First-principles data

When AgGaS2 (I-42d) is measured, the band gap is 2.64 eV (chalcopyrite, 298 K, direct).
Task: estimate the HSE06@PBE result for chalcopyrite AgGaS₂ (started as I-42d).
Answer: calculated Eg (direct) 2.168 eV

Task: estimate the hybrid DFT (HSE06) result for a sheet of InSbSeTe2.
Answer: calculated band gap 1.07 eV

Experimentally, P3N5 (amorphous) has an optical gap of 5.1 eV (film, approximate value).
Q: What does HSE06@PBE give for γ-P₃N₅ (-2.4% uniaxial strain along [001])?
A: The calculated band gap is 4.21 eV.

Q: What does DFT-PBE give for SnIn2Se4 [I-4m2]?
A: The formation energy is -0.36 eV atom⁻¹.

Task: estimate the DFT (LDA) result for ZrSi5N8 [I-4].
Answer: a-axis length 6.648 angstrom, c-axis length 6.536 angstrom, density 3.951 g/cm3, average nearest-neighbour interatomic distance 1.747 angstrom, distance from silicon to the closest atom in its first coordination shell 1.696 angstrom and maximum distance from Si to its first-shell neighbors 1.801 angstrom

Q: What does MACE-MPA-0 (machine-learned potential) give for HfGeO4 [R-3m]?
A: The elastic stiffness constant C44 is 179.9 GPa, the Hill-averaged Poisson ratio is 0.338, the vL (polycrystal) is 6.138 km s⁻¹, the vt (polycrystal) is 3.039 km s⁻¹ and the Debye temperature ΘD from the average sound velocity is 469.7 K.

Q: What does r2SCAN+rVV10 give for tetragonal MgHgI₄ [P4̄m2]?
A: The conduction-band effective mass is 0.37 m_e.

Q: What does DFT-PBE give for tetragonal Sr₂FeO₃F [P4/nmm]?
A: The net spin moment is 0.62 Bohr magnetons per atom.

Q: What does DFT-PBEsol give for ScBi2FeO6 [R3] (-1% biaxial strain in the (0001) plane)?
A: The (0001) out-of-plane strain is 0.933 %.

Task: estimate the SevenNet-l3i5+D3(BJ) (machine-learned potential) result for rhombohedral ScZnInO₄ [R3m] (-2.4% uniaxial strain along [11-20]).
Answer: wavenumber of the lowest-lying optical phonon at the Brillouin zone centre (negative if imaginary) 75.42 cm-1

Q: What does rev-vdW-DF2 give for B1 HfC (remark: without LO-TO splitting)?
A: The maximum zone-center phonon frequency (no LO-TO splitting) is 428 cm-1.

Task: estimate the SevenNet-l3i5 (machine-learned potential) result for trigonal Al₄TiC₄ [P3̄m1] (remark: without LO-TO splitting).
Answer: maximum zone-center phonon frequency (no LO-TO splitting) 826 cm-1

When SiO2 (P3221) is measured, the volume is 12.56 Å³/atom (diffraction).
Task: estimate the r2SCAN+D3(BJ) result for low quartz (SiO₂).
Answer: cell volume per atom 12.3 Å³/atom

Q: What does PBE+D3(BJ) give for WMoSe2Te2 [P3m1] (+0.75% biaxial strain in the (0001) plane)?
A: The wavenumber of the lowest-lying optical phonon at the Brillouin zone centre (negative if imaginary) is 29.13 cm-1.

Task: estimate the MACE-MPA-0 (machine-learned potential) result for monoclinic Co₃NiCu₄ [C2] (+1% biaxial strain in the (100) plane).
Answer: strain-induced change in total energy 2.373 meV atom⁻¹ and mean in-plane stress (negative in compression) 3.241 GPa

Q: What does DFT (r2SCAN) give for LiLaCdP2 [Pmmm]?
A: The cell volume per atom is 20.0 Å³/atom.

Q: What does PBE+D3(BJ) give for Mg2BrCl3 [C2/m]?
A: The formation energy is -1.93 eV atom⁻¹.

Task: estimate the DFT-PBEsol result for trigonal ScYGaN₃ [P3m1] (on the lattice of ScInGaN3) (remark: without LO-TO splitting).
Answer: maximum zone-center phonon frequency (no LO-TO splitting) 647 cm-1

Q: What does DFT-PBEsol give for TiTaGe2 [Pmm2] (+1% biaxial strain in the (100) plane)?
A: The density of states N(E) averaged over approximately EF ± 0.2 eV is 0.445 states/eV per atom, the average band velocity magnitude at EF is 5.784 10⁵ m/s and the mean in-plane stress (negative in compression) is 2.285 GPa.

Task: estimate the PET-MAD-S 1.6 (machine-learned potential) result for CdBe4S3Se2 [R3m].
Answer: elastic stiffness constant C44 35.26 GPa, Hill-averaged Poisson ratio 0.263, vL (polycrystal) 5.909 km s⁻¹, vt (polycrystal) 3.350 km s⁻¹ and Debye temperature ΘD from the average sound velocity 427.2 K

Task: estimate the RPBE result for orthorhombic RhIrO₄ [Pmn2₁] (+0.75% uniaxial strain along [100]).
Answer: density of states N(E) averaged over approximately EF ± 0.4 eV 0.513 states/eV per atom

Task: estimate the MACE-MPA-0 (machine-learned potential) result for rhombohedral NaBiO₃ [R3c].
Answer: elastic stiffness constant C44 48.07 GPa, Hill-averaged Poisson ratio 0.284, vL (polycrystal) 4.626 km s⁻¹, vt (polycrystal) 2.542 km s⁻¹ and Debye temperature ΘD from the average sound velocity 351.7 K

Task: estimate the DFT (r2SCAN) result for trigonal HfTaMoC₃ [P3m1].
Answer: a-axis length 3.180 angstrom, c-axis length 7.716 angstrom, density 12.08 g/cm3, average nearest-neighbour interatomic distance 2.226 angstrom, distance from hafnium to the closest atom in its first coordination shell 2.261 angstrom and maximum distance from Hf to its first-shell neighbors 2.298 angstrom

Task: estimate the CHGNet 0.3.0 (machine-learned potential) result for PbSrTi2O6 [P4/mmm] (+1.5% shear strain between [110] and [001]).
Answer: strain-induced change in total energy -0.087 meV atom⁻¹ and σ_shear 0.909 GPa

Task: estimate the rev-vdW-DF2 result for trigonal GeGa₂Sb₂Te₇ [P3̄m1].
Answer: cell volume per atom 29.0 Å³/atom

Q: What does DFT-PBEsol give for Pt4GeV [P-6m2] (+1.2% biaxial strain in the (0001) plane)?
A: The cell volume per atom is 15.0 Å³/atom.

Q: What does DFT (LDA) give for monoclinic Fe₃CoMn₃ [Cm] (remark: doubtful)?
A: The density of states N(E) averaged over approximately EF ± 0.2 eV is 1.509 states/eV per atom.

Task: estimate the DFT (r2SCAN) result for cubic Pb₂Ge [Fm3̄m].
Answer: cell volume per atom 30.5 Å³/atom

Q: What does DFT-PBEsol give for tetragonal BaLa₂Cu₂O₆ [I4/mmm]?
A: The formation energy is -2.31 eV atom⁻¹.

Task: estimate the hybrid DFT (HSE06) result for rhombohedral MgCdSe₂ [R3m].
Answer: calculated Eg (direct) 2.075 eV

In experiments on unstrained Co (β, fcc (A1), Fm-3m), the density is 8.7 g/cm³ (291 K). In experiments on unstrained Co (γ, fcc, Fm-3m), a = 3.54 Å (high-temperature phase).
Q: What does DFT-PBE give for fcc Co (-0.75% uniaxial strain along [111])?
A: The a-axis length is 3.513 angstrom, the density is 9.027 g/cm3, the average nearest-neighbour interatomic distance is 2.477 angstrom, the distance from cobalt to the closest atom in its first coordination shell is 2.477 angstrom, the maximum distance from Co to its first-shell neighbors is 2.492 angstrom and the mean lateral strain ε_lat is 0.170 %.

Q: What does DFT-PBE give for Na2BiSbO6 [R3] (+2% biaxial strain in the (0001) plane) (remark: doubtful)?
A: The hole effective mass mh* harmonically averaged over directions is 5.464 m_e and the strain-induced change in total energy is 7.570 meV atom⁻¹.